| Formula | Symmetry | Case | Functional | Result | lab value |
|---|---|---|---|---|---|
| monoclinic SrCl2·2H2O | C2/c | - | r2SCAN+D3 | theoretical direct gap Eg^dir 5.95 eV | - |
| FePO4·H2O | C2/c | - | r2SCAN+U | theoretical direct gap Eg^dir 2.34 eV | - |
| Rb2W3Mo3Te6 | P-6 | - | HSE06 | theoretical direct gap Eg^dir 0.66 eV | - |
| LiAlSeBr2 | Cc | - | HSE06 | theoretical direct gap Eg^dir 4.60 eV | - |
| rhombohedral TlInO2 | R-3m | - | r2SCAN+rVV10 | theoretical direct gap Eg^dir 1.40 eV | - |
| BaZnOS | Cmcm | - | HSE06 | theoretical direct gap Eg^dir 3.69 eV | - |
| monoclinic Li5SiN3 | C2/m | - | PBE | theoretical direct gap Eg^dir 2.43 eV | - |
| orthorhombic Li2TiTeO6 | Pnn2 | - | r²SCAN | theoretical direct gap Eg^dir 3.01 eV | band gap 3.67 eV |
| orthorhombic cerium orthotantalate | - | - | HSE06 | theoretical direct gap Eg^dir 2.98 eV | - |
| tetragonal SrCaCu2O4 | P4/mmm | - | HSE06 | theoretical direct gap Eg^dir 2.84 eV | - |
| rhombohedral Rb2LiAlF6 | R-3m | - | PBE | theoretical direct gap Eg^dir 7.14 eV | - |
| orthorhombic boron fluoride oxide | Pbca | - | HSE06 | theoretical direct gap Eg^dir 11.33 eV | - |
| monoclinic CaSnSiO5 | C2/c | - | r2SCANh | theoretical direct gap Eg^dir 5.33 eV; theoretical SOC-corrected band gap 5.25 eV; crystal density 4.55 g/cm^3; E_hull (compound itself excluded from the hull) -4 meV atom⁻¹ | density 4.3 g/cm³ (malayaite) |
| tetragonal Ba2ZrTiO6 | P4/mmm | - | r2SCANh | theoretical direct gap Eg^dir 3.23 eV; crystal density 6.16 g/cm^3 | - |
| orthorhombic Sr5Cu2F12 | C222 | - | HSE06 | theoretical direct gap Eg^dir 2.92 eV | - |
| hexagonal CsNaTe2 | P63/mmc | - | HSE06 | theoretical direct gap Eg^dir 1.08 eV | - |
| tetragonal Tl2MgSnSe4 | I-42m | - | r2SCAN+rVV10 | theoretical direct gap Eg^dir 0.89 eV | - |
| Rb2NaLuF6 | Fm-3m | - | HSE06 | theoretical direct gap Eg^dir 8.66 eV | - |
| tetragonal Sr2HfGeO6 | I4/m | - | r2SCANh | theoretical direct gap Eg^dir 6.34 eV; crystal density 7.11 g/cm^3; E_hull (compound itself excluded from the hull) 7 meV atom⁻¹ | - |
| monoclinic indium sesquitelluride | Cc | - | HSE06 | theoretical direct gap Eg^dir 1.31 eV | In2Te3 (F-43m): smallest direct gap 1.14 eV (298 K) |
| triclinic VIBr2 | P-1 | - | r2SCAN+U | theoretical direct gap Eg^dir 1.01 eV | - |
| K2CuRhCl6 | Fm-3m | no spin | HSEsol | theoretical direct gap Eg^dir 2.03 eV; crystal density 3.44 g/cm^3 | - |
| Sr2LaN2Cl | P-3m1 | - | HSE06 | theoretical direct gap Eg^dir 2.03 eV; crystal density 4.91 g/cm^3; E_hull (compound itself excluded from the hull) 10 meV atom⁻¹ | - |
| ThTiO4 | I41/amd | - | HSE06 | theoretical direct gap Eg^dir 5.80 eV; crystal density 6.44 g/cm^3 | - |
| demicheleite-(Cl) (BiSCl) | Pnma | - | HSE06 | theoretical direct gap Eg^dir 2.58 eV | band gap 1.89 eV (SbSI type) |
| triclinic LiOH·2H2O | P1 | - | HSE06 | theoretical direct gap Eg^dir 6.97 eV | - |
| trigonal NiMnS2 | P-3m1 | - | r²SCAN | theoretical direct gap Eg^dir 0.84 eV | - |
| CsLuSe2 | P63/mmc | - | HSE06 | theoretical direct gap Eg^dir 3.36 eV | - |
| rhombohedral bismuth iron oxide | - | - | HSE06+D3 | theoretical direct gap Eg^dir 3.47 eV; crystal density 8.57 g/cm^3 | density 8.33 g/cm³ (rhombohedral R3c, powder, X-ray density, XRD Rietveld) |
| hexagonal RbNbO2 | P63/mmc | - | HSE06 | theoretical direct gap Eg^dir 2.19 eV | - |
| rhombohedral PtSnBr6 | R-3 | - | HSE06 | theoretical direct gap Eg^dir 1.53 eV | - |
| NaB2F7 | P21212 | - | PBE | theoretical direct gap Eg^dir 7.89 eV | - |